First-principles data

formula & space group & case & method & remark & result & experimental value \\
\hline
InAl5 & P2/m & - & PBE & - & lattice constant a 5.164 Å; lattice constant b 2.966 Å; lattice constant c 7.202 Å; density 3.763 g/cm³; mean distance to the nearest neighbour 2.850 Å; mean distance from In to its 12 nearest neighbours 3.012 Å & - \\
Fe-Co-Cu compound Fe2CoCu & No. 47 & - & RPBE & - & net magnetic moment 1.5 μB per atom & - \\
DyLaRu6B3C & No. 187 & - & MACE-MPA-0 (machine-learned potential) & - & volume 13 Å³ per atom & - \\
platinum nickel silicide (PtNiSi) & No. 216 & (110) surface plane, 7.7 Å thin film & PBEsol & - & theoretical band gap 0.0 eV & bulk PtNiSi (P-62m): band gap = 0 eV (metallic, no gap) \\
GaPO4 & No. 82 & neutral phosphorus interstitial (P_i), 30 atoms/cell & HSE06@PBE & doubtful & theoretical widest gap near the Fermi level 2.204 eV & undoped GaPO4 (P3121): band gap = 7.1 eV \\
indium gallium aluminum antimonide (InGaAlSb3) & No. 8 & neutral antimony interstitial (Sb_i), 36 atoms/cell & HSE06 & doubtful & net spin moment of the cell 0.500 μB; largest spin moment on one atom 0.057 μB & - \\
ordered Si0.5Ge0.5 (100) & No. 40 & H-passivated thin film, t = 9.8 Å & r2SCAN & - & surface energy relative to the bulk and H2 molecules 0.230 J/m² & - \\
Ag (0001) & No. 166 & 4.7 Å thin film & PET-OMAD-S (machine-learned potential) & - & surface energy 1.0 J/m² & Ag (Fm-3m): mean surface energy = 1.14 J/m² (crystal-vapor) \\
Mg3ZnGe4O12 & No. 5 & - & SevenNet-l3i5 (machine-learned potential) & - & bulk modulus 110 GPa & - \\
VMo3Te2S6 & No. 6 & - & PET-MAD-S 1.6 (machine-learned potential) & doubtful: it includes the strain energy of another functional's geometry & energy of mixing from VMo3Te8 and VMo3S8 in the Pm structure -49.87 meV/atom & - \\
hafnium zirconium sulfide (Hf2ZrS6) & No. 12 & nanosheet, 2 monolayers & RPBE & - & electron affinity 5.1 eV & - \\
ordered Mo0.5W0.5O3 & No. 99 & - & r2SCAN & - & volume 14 Å³ per atom & - \\